Calculated properties

r2SCAN+rVV10 predicts that bromine trifluoride (BrF₃) (Cmc2₁) has a volume of 14.9 Å^3/atom. When it is measured, the volume is 16.07 Å³/atom (diffraction).